First-principles data

When CdZnTiSe4 [I-4] is calculated with HSE, the theoretical min. direct gap is 2.491 eV.
We ran EV93 on C16H8N2 [P-1, triclinic] (at 3 GPa) and found that its hole effective mass (harmonic mean over directions) is 2.267 m₀.
When Zr4MoGa3 [I4/mcm] (at 8 GPa) is calculated with GGA-PBEsol, the DOS within ~0.4 eV of EF is 0.865 states/eV per atom.
We ran GGA-PBEsol on TaMnPtRh [I-4m2, tetragonal] and found that its DOS within ~0.4 eV of EF is 0.724 states/eV per atom, its isotropic shear modulus μ (Hill approximation) is 120.7 GPa, its Hill Young's modulus EH is 309.4 GPa, its highest Γ-point phonon frequency of the simulation cell is 234.3 1/cm, its largest atomic spin magnetic moment is 2.799 μ_B and its polycrystalline Poisson's ratio ν (Hill average) is 0.282.
When Pu2O2S [P-3m1, trigonal] (+2.4% uniaxial strain along [0001]) is calculated with GGA-PBEsol, the V/N is 16.6 Å³ per atom. When unstrained Pu2O2S (P-3m1) is measured, the volume is 18.13 Å³/atom (diffraction).
We ran r2SCAN+SOC on Pd3Ta2S8 [P-3m1, trigonal] and found that its effective mass of electrons is 1.29 m₀.
We ran revTPSS on Ca2TaO3 [Immm] and found that its DOS within ~0.2 eV of EF is 0.404 states/eV per atom.
When Cu4InSn2Sb [I4/mmm, tetragonal] is calculated with PET-OMat-S (machine-learned potential) (remark: without LO-TO splitting), the highest-frequency Γ mode without LO–TO splitting is 164 1/cm.
When Ga3Al2P4As [R3m, rhombohedral] (on the lattice of In3Al2P4As) is calculated with LAK, the hole effective mass (harmonic mean over directions) is 0.246 m₀.
We ran r2SCAN+D3(BJ) on SbB2NAs2 [Imm2, orthorhombic] (at 2 GPa) and found that its V/N is 14.7 Å³ per atom.
We ran HSE on MnFe2Pt [I-4m2] (on the lattice of MoFe2Pt) and found that its total magnetic moment per atom is 2.66 μB/atom.
When Zn3SnS4 [Pm-3m] is calculated with PET-MAD-S 1.6 (machine-learned potential), the min. optical phonon freq. at Γ (imag. as negative) is -55.58 1/cm.
We ran GFN1-xTB (tight binding) on TiVN2 [C2/m] (+1.5% uniaxial strain along [001]) and found that its V/N is 8.4 Å³ per atom.
We ran AM05 on Fe8Co4SiGe3 [P-43m, cubic] and found that its total magnetic moment per atom is 1.24 μB/atom.
When HfTa2SiC4 [P3m1] is calculated with HSE, the incompressibility is 195 GPa.
We ran GGA-PBEsol on In2PbZnCl6 [R-3, rhombohedral] (on the lattice of In2PbMnCl6) and found that its effective mass of electrons is 0.45 m₀.